Computed values

the Hubbard-I limit (on PBEsol, with multiplets scaled to measurement) run on barium europium bismuth oxide (Ba2EuBiO6) [No. 225] finished: charge transfer energy ΔCT from the occupied bands to the 4f shell = 3.5 eV, Hubbard-I lanthanide valency = 3
the Hubbard-I limit (on PBEsol, with multiplets scaled to measurement) run on YbSBr [No. 59] finished: charge transfer energy ΔCT from the occupied bands to the 4f shell = 2.2 eV, Hubbard-I lanthanide valency = 3
the Hubbard-I limit (on PBEsol, with multiplets scaled to measurement) run on EuBiO4 [Fddd] finished: charge transfer energy ΔCT from the occupied bands to the 4f shell = 3.4 eV, Hubbard-I lanthanide valency = 3
the Hubbard-I limit (on PBEsol, with multiplets scaled to measurement) run on EuAl(BO3)2 [No. 148] finished: charge transfer energy ΔCT from the occupied bands to the 4f shell = 2.9 eV, Hubbard-I lanthanide valency = 3
the Hubbard-I limit (on PBEsol, with multiplets scaled to measurement) run on KNaEuNbO5 [No. 129] finished: charge transfer energy ΔCT from the occupied bands to the 4f shell = 3.0 eV, Hubbard-I lanthanide valency = 3
the Hubbard-I limit (on PBEsol, with multiplets scaled to measurement) run on YbBi2O4Cl [P4/mmm] finished: charge transfer energy ΔCT from the occupied bands to the 4f shell = 3.7 eV, Hubbard-I lanthanide valency = 3
the Hubbard-I limit (on PBEsol, with multiplets scaled to measurement) run on EuBeSbO5 [No. 15] finished: charge transfer energy ΔCT from the occupied bands to the 4f shell = 3.24 eV, Hubbard-I lanthanide valency = 3
the Hubbard-I limit (on PBEsol, with multiplets scaled to measurement) run on rubidium europium tantalum oxide (RbEuTa2O7) [No. 123] finished: charge transfer energy ΔCT from the occupied bands to the 4f shell = 1.88 eV, Hubbard-I lanthanide valency = 3
the Hubbard-I limit (on PBEsol, with multiplets scaled to measurement) run on europium scandium oxide (EuScO3) [No. 161] finished: charge transfer energy ΔCT from the occupied bands to the 4f shell = 3.2 eV, Hubbard-I lanthanide valency = 3
the Hubbard-I limit (on PBEsol, with multiplets scaled to measurement) run on potassium europium oxide (KEuO2) [No. 166] finished: charge transfer energy ΔCT from the occupied bands to the 4f shell = 3.2 eV, Hubbard-I lanthanide valency = 3
the Hubbard-I limit (on PBEsol, with multiplets scaled to measurement) run on KYb(CO3)2 [R-3] finished: charge transfer energy ΔCT from the occupied bands to the 4f shell = 3.5 eV, Hubbard-I lanthanide valency = 3
the Hubbard-I limit (on PBEsol, with multiplets scaled to measurement) run on monoclinic ytterbium(III) oxide finished: charge transfer energy ΔCT from the occupied bands to the 4f shell = 4.2 eV, Hubbard-I lanthanide valency = 3
the Hubbard-I limit (on PBEsol, with multiplets scaled to measurement) run on Eu2O2S [No. 164] finished: charge transfer energy ΔCT from the occupied bands to the 4f shell = 2.9 eV, Hubbard-I lanthanide valency = 3
the Hubbard-I limit (on PBEsol, with multiplets scaled to measurement) run on LiEuOTe [No. 129] finished: charge transfer energy ΔCT from the occupied bands to the 4f shell = 2.2 eV, Hubbard-I lanthanide valency = 3
the Hubbard-I limit (on PBEsol, with multiplets scaled to measurement) run on europium sesquioxide [No. 167] finished: charge transfer energy ΔCT from the occupied bands to the 4f shell = 3.3 eV, Hubbard-I lanthanide valency = 3
the Hubbard-I limit (on PBEsol, with multiplets scaled to measurement) run on sodium europium oxide (Na5EuO4) [No. 111] finished: charge transfer energy ΔCT from the occupied bands to the 4f shell = 2.85 eV, Hubbard-I lanthanide valency = 3
the Hubbard-I limit (on PBEsol, with multiplets scaled to measurement) run on Ba3Yb2O5Te [No. 123] finished: charge transfer energy ΔCT from the occupied bands to the 4f shell = 4.1 eV, Hubbard-I lanthanide valency = 3
the Hubbard-I limit (on PBEsol, with multiplets scaled to measurement) run on europium gallium oxide (EuGaO3) [No. 62] finished: charge transfer energy ΔCT from the occupied bands to the 4f shell = 3.1 eV, Hubbard-I lanthanide valency = 3
the Hubbard-I limit (on PBEsol, with multiplets scaled to measurement) run on Eu2O2Se [No. 164] finished: charge transfer energy ΔCT from the occupied bands to the 4f shell = 2.7 eV, Hubbard-I lanthanide valency = 3
the Hubbard-I limit (on PBEsol, with multiplets scaled to measurement) run on strontium europium tantalum oxide (Sr2EuTaO6) [No. 148] finished: charge transfer energy ΔCT from the occupied bands to the 4f shell = 3.37 eV, Hubbard-I lanthanide valency = 3
the Hubbard-I limit (on PBEsol, with multiplets scaled to measurement) run on EuTiTaO6 [P312] finished: charge transfer energy ΔCT from the occupied bands to the 4f shell = 3.2 eV, Hubbard-I lanthanide valency = 3
the Hubbard-I limit (on PBEsol, with multiplets scaled to measurement) run on Eu2Ge2O7 [No. 12] finished: charge transfer energy ΔCT from the occupied bands to the 4f shell = 3.49 eV, Hubbard-I lanthanide valency = 3
the Hubbard-I limit (on PBEsol, with multiplets scaled to measurement) run on Li2EuAlO4 [I-42m] finished: charge transfer energy ΔCT from the occupied bands to the 4f shell = 3.1 eV, Hubbard-I lanthanide valency = 3